Calculated properties

HSE06 predicts that Rb$_{5}$Ce$_{2}$F$_{12}$ (space group No. 12) has a calculated direct band gap of 0.24 eV. r2SCAN predicts that La$_{3}$Ni$_{2}$Pt$_{13}$ (space group No. 191) has a principal component of the electric field gradient at the nickel site of 1.83 ×10²¹ V/m², an asymmetry parameter of the electric field gradient at Ni of 0.00, a Ni NQCC (absolute value) of 7.17 MHz and a frequency of the uppermost Ni NQR line of 3.59 MHz. r2SCAN gives Pt2Cu3Ga (space group C2/c) an electronic density of states N(E$_{F}$) with SO coupling of 0.28 per eV per atom. r2SCAN predicts that Mg$_{8}$IrAu$_{2}$ (space group No. 12) has a ⟨q$_{Bader}$⟩(Mg) of 1.49 e, a ⟨q$_{Bader}$⟩(Ir) of -5.05 e and a ⟨q$_{Bader}$⟩(Au) of -3.42 e. r2SCAN gives cubic niobium(III) nitride (remark: metallic, and in good metals electrons carry most of the heat) a bulk-to-shear modulus ratio of 2.48, a speed of longitudinal sound waves of 7.78 km/s, a transverse sound velocity of 3.98 km/s, a Debye sound velocity v$_{D}$ of 4.46 km/s, a T$_{Debye}$ of 602 K and a κ$_{min}$ of 1.8 W/mK. In the lab, it shows a Debye temperature of 363 K (calorimetric, heat capacity). In the lab, NbN (hexagonal epsilon-NbN, P63/mmc) shows a longitudinal speed of sound of 8.77 km/s (ceramic, 300 K, ultrasonic interferometry) and a transverse speed of sound of 4.91 km/s (ceramic, 300 K, ultrasonic interferometry). r2SCAN shifted to the HSE06 gap predicts that Ra$_{3}$IrO$_{6}$ (space group No. 12) has a calculated onset energy in excess of the band gap E$_{g}$ of 0.34 eV, a direct absorption onset at α = 10 μm⁻¹ of 2.40 eV, a coefficient of direct absorption for 589 nm light of 0.45 per μm and an ideal PCE at 0.5 μm absorber thickness (direct transitions only) of 16.0 %. r2SCAN gives Y5SnGe2 (space group I4/mcm) a ⟨q$_{Bader}$⟩(Y) of 1.42 e, a ⟨q$_{Bader}$⟩(Sn) of -2.43 e and a ⟨q$_{Bader}$⟩(Ge) of -2.18 e. r2SCAN predicts that Ti$_{6}$Ni$_{7}$Ga$_{16}$ (space group No. 225) has a CIELAB lightness of 79, an a* of 0.00, a CIELAB b* of 6 and a CIELAB chroma of 6. r2SCAN predicts that BaCoP (space group No. 14) has a magnetic moment of 0.00 μ_B/atom. r2SCAN predicts that LaAg$_{5}$S$_{4}$ (space group No. 12) has a formation energy from the elements of -0.68 eV/atom. r2SCAN+U predicts that CoMnV$_{4}$O$_{12}$ (space group No. 1) has an elastic stiffness C11 of 111 GPa, an elastic stiffness C12 of 41.1 GPa, an elastic stiffness C13 of 40.4 GPa, an elastic stiffness C22 of 103 GPa, an elastic stiffness C23 of 27.7 GPa and an elastic stiffness C33 of 102 GPa. r2SCAN+rVV10 gives SrAcAgTe3 (space group P21/m) a mean Ag Bader volume of 22.3 Å3, a mean Sr Bader volume of 21.1 Å3, a mean Ac Bader volume of 26.8 Å3 and a mean Te Bader volume of 47.1 Å3. r2SCAN+rVV10 shifted to the HSE06 gap gives Ba3Sb2S7 (space group C2/c) a n$_{∞}$ of 2.37, an optical dielectric constant of 5.61, a real refractive index (589 nm) of 2.52, an optical birefringence (λ → ∞) of 0.064, an optical anisotropy Δn (589 nm) of 0.081 and a constringence of 9.9. r2SCAN predicts that Ti$_{3}$NbN (space group No. 12) has a mean Ti Bader volume of 12.2 Å3, a mean Nb Bader volume of 23.8 Å3 and a mean N Bader volume of 12.0 Å3. r2SCAN predicts that V$_{6}$Cr$_{5}$Si (space group No. 71) has a principal component of the electric field gradient at the silicon site of 0.52 ×10²¹ V/m² and an asymmetry parameter of the electric field gradient at Si of 0.63. r2SCAN gives La$_{3}$NiGe$_{3}$ (space group No. 12) a V/N of 24.1 Å3/atom. r2SCAN+rVV10 predicts that CaVSb3 (space group Pbcm) has a shortest V–Sb bond length of 2.75 angstrom, a nearest-neighbour spacing d(Sb–Sb) of 2.95 angstrom and a shortest Ca–Sb bond length of 3.21 angstrom. r2SCAN predicts that Pd$_{6}$AgAu$_{3}$ (space group No. 11) has a nearest-neighbour spacing d(Pd–Pd) of 2.76 angstrom, a shortest Pd–Au bond length of 2.77 angstrom and a shortest Ag–Au bond length of 2.78 angstrom. r2SCAN+rVV10 gives C21H28Cl6O3 (space group P1) a ⟨q$_{Bader}$⟩(C) of 0.13 e, a ⟨q$_{Bader}$⟩(H) of 0.07 e, a ⟨q$_{Bader}$⟩(O) of -1.19 e and a ⟨q$_{Bader}$⟩(Cl) of -0.19 e. r2SCAN + spin-orbit coupling predicts that Cs$_{2}$KPaSe$_{4}$ (space group No. 10) has a valence-band spin splitting of 0.00 meV, a valence-band spin-splitting coefficient α of 0.00 eV Å, a conduction-band spin splitting of 0.00 meV and a CB spin-splitting coefficient α of 0.00 eV Å. r2SCAN predicts that SrAuZn$_{3}$ (space group No. 107) has an electronic density of states N(E$_{F}$) with SO coupling of 0.50 per eV per atom. r2SCAN predicts that TaW5Mo2 (space group Pbam) has a mean Ta Bader volume of 14.4 Å3, a mean W Bader volume of 16.6 Å3 and a mean Mo Bader volume of 15.4 Å3. r2SCAN gives Ga2TiO5 (space group Cmcm) a conduction-band effective mass of 1.70 m₀. r2SCAN predicts that Rh$_{2}$SnS$_{3}$ (space group No. 164) has a Rh 4d PDOS at E$_{F}$ (states/eV/Rh atom) of 0.21, a Sn 5s PDOS at E$_{F}$ (states/eV/Sn atom) of 0.071, a Sn 5p PDOS at E$_{F}$ (states/eV/Sn atom) of 0.068 and a S 3p PDOS at E$_{F}$ (states/eV/S atom) of 0.11. r2SCAN gives Y3AuS6 (space group P-1) a formation energy from the elements of -1.77 eV/atom. r2SCAN+rVV10 predicts that Ba2GaBiO (space group P21/m) has a formation energy from the elements of -1.58 eV/atom. r2SCAN predicts that ErMg$_{2}$ Laves phase has a bare intraband plasma frequency ħω_p of 3.51 eV, a minimum Drude plasma frequency over polarization directions of 3.35 eV, a position of the lowest plasmon resonance of 11.60 eV, a plasmonic figure of merit −ε′/ε″ at 633 nm of 0.43, a fraction of incident sunlight absorbed by an opaque specimen of 32 % and a visible light transmittance of a 10 nm film of 36 %. r2SCAN predicts that Mg$_{3}$RhPt$_{2}$In$_{3}$ (space group No. 189) has a reflectance at a wavelength of 450 nm of 60 %, a reflectance at a wavelength of 550 nm of 64 %, a reflectance at a wavelength of 633 nm of 70 % and a reflectance at a wavelength of 650 nm of 71 %. HSE06 gives K$_{2}$ZrOsO$_{6}$ (space group No. 225) a calculated band gap of 0.11 eV. r2SCAN+U gives AlW$_{3}$O$_{8}$ (space group No. 2) a calculated direct band gap of 1.23 eV and a calculated band gap including spin-orbit coupling of 1.18 eV. HSE06 gives Li3LaCe2S6 (space group C2/m) a calculated direct band gap of 2.70 eV. r2SCAN+rVV10 gives Tl$_{3}$Pm$_{2}$AcTe$_{6}$ (space group No. 12) an E(VB) − E(VB−1) of 0.87 eV.